Task: estimate the r2SCAN+rVV10 result for Cs2Tb2NpSe6 (C2/m).
Answer: μ_net without 4f moments 0.00 μB per formula unit

Q: What does r2SCAN+rVV10 shifted to the HSE06 gap give for Mg2SBr2 (P-3m1)?
A: The E_onset (direct absorption, α = 1/μm) is 5.25 eV, the computed absorption threshold measured from the band-gap energy is 0.30 eV, the E_onset (direct absorption, α = 10/μm) is 5.59 eV, the α_dir(589 nm) is 0.00 per μm and the η_max of an ideal 0.5 μm thick solar cell (direct transitions only) is 0.0 %.

Task: estimate the r2SCAN result for MnSn (P6/mmm).
Answer: minimum Mn–Mn interatomic distance 2.76 Å and minimum manganese–tin bond distance d_min 2.76 Å

Q: What does r2SCAN give for MnIrPtGa (I-4m2)?
A: The unscreened plasma energy of the conduction electrons is 3.59 eV, the lowest principal unscreened plasma frequency is 3.10 eV, the lowest-energy plasmon is 17.41 eV, the solar absorptance αs (opaque) is 42 %, the visible light transmission (VLT) through a 10 nm film is 14 % and the width of the photon-energy range with hyperbolic dispersion is 0.00 eV.

Q: What does r2SCAN give for Nb3MnRh4 (Pmma)?
A: The Fermi-level DOS projected onto Nb 4d orbitals (per eV per Nb atom) is 0.88, the Fermi-level DOS projected onto Mn 3d orbitals (per eV per Mn atom) is 0.44 and the Fermi-level DOS projected onto Rh 4d orbitals (per eV per Rh atom) is 0.41.

Task: estimate the r2SCAN result for Ca3Ga2Ge4 (C2/m).
Answer: free-carrier plasma frequency 1.47 eV, rms band velocity at the Fermi level 4.76 ×10⁵ m/s, electrical resistivity times electron MFP 121 ×10⁻¹⁶ Ω m², lowest Drude plasma frequency 0.62 eV, Drude plasma energy (maximum over directions) 2.09 eV and ρλ along the most favorable axis 67.7 ×10⁻¹⁶ Ω m²

Q: What does r2SCAN give for Ag3ZnAl2 (Imma)?
A: The DOS at EF is 0.28 per eV per atom.

Task: estimate the r2SCAN+U result for SrCoO3 (Cmc21).
Answer: net magnetization 0.60 μB per atom
When SrCoO3 (cubic perovskite, Pm-3m) is measured, the saturation moment per atom is 0.5 μB.